Q: What does vdW-DF3-opt1 give for the monoclinic Zr2Ti2C3 (010) surface (C2/m) (6.5 Å film)?
A: The electronic DOS in a window of about ±0.2 eV centered on the Fermi energy is 0.706 states/eV per atom.

Task: estimate the hybrid DFT (HSE06) result for a (10-10) film of YZn2Ga (about 7 Å thick (on the ordered crystal's own axes), with La for the outermost Y).
Answer: calculated Eg 0.00 eV

Task: estimate the hybrid DFT (HSE06) result for v_{S}^× (next to 3 Mg and 3 Pb) in trigonal MgPb2S2Se (P3m1) (24-atom cell).
Answer: calculated largest gap near EF 0.613 eV and calculated gap between the highest occupied and lowest unoccupied levels 0.613 eV

Task: estimate the hybrid DFT (HSE06) result for a neutral Ga-on-Al antisite (site 1 of 3) in GaAlO3 (Cm) (30-atom cell).
Answer: calculated largest gap near EF 4.679 eV and calculated gap between the highest occupied and lowest unoccupied levels 4.679 eV
As measured, GaAlO3 (alloy, R-3c) has a band gap of 6.45 eV (film, XPS energy-loss onset).

Task: estimate the HSE12s result for hexagonal Mg2Ga (P-62c) (remark: doubtful).
Answer: electronic DOS in a window of about ±0.4 eV centered on the Fermi energy 0.272 states/eV per atom

Q: What does r²SCAN+SOC give for the hexagonal Mg3Ir2PtIn3 (10-10) surface (P-62m) (6.6 Å film) (remark: doubtful)?
A: The electronic DOS in a window of about ±0.2 eV centered on the Fermi energy is 0.532 states/eV per atom.

Q: What does optPBE-vdW give for the rhombohedral SrRhZnIn (11-20) surface (R3m) (6.6 Å film) (remark: doubtful: it includes the strain energy of another functional's geometry)?
A: The surface energy per unit area is 0.83 J m-2.

Q: What does DFT (r2SCAN) give for the (010) surface of Mn2Al3Si2 (Cm) (4.5 Å film) (remark: doubtful: the cell isn't fully relaxed)?
A: The surface energy per unit area is 1.53 J m-2.

Task: estimate the r²SCAN+SOC result for Te substituting for P in Ni8In2P (P4/mmm) (1 in 4).
Answer: electronic DOS in a window of about ±0.4 eV centered on the Fermi energy 0.783 states/eV per atom

Task: estimate the DFT (LDA) result for a neutral Ga vacancy (next to 2 As and 2 Sb) in Ga4PAs2Sb (Amm2) (32-atom cell, from the pure elements) (remark: doubtful: it includes the strain energy of another functional's geometry).
Answer: ΔEf 1.84 eV

Task: estimate the revTPSS result for Zr substituting for Ca in CaRhGe3 (I4mm) (1 in 5).
Answer: electronic DOS in a window of about ±0.4 eV centered on the Fermi energy 0.321 states/eV per atom

Task: estimate the DFT (r2SCAN) result for rhombohedral Fe2Ir3 (R-3m).
Answer: unit-cell parameter a 2.701 angstrom, c-axis lattice parameter 32.15 angstrom, theoretical density 16.88 g/cc, mean nearest-neighbour distance 2.612 angstrom and minimum distance between any two atoms 2.605 angstrom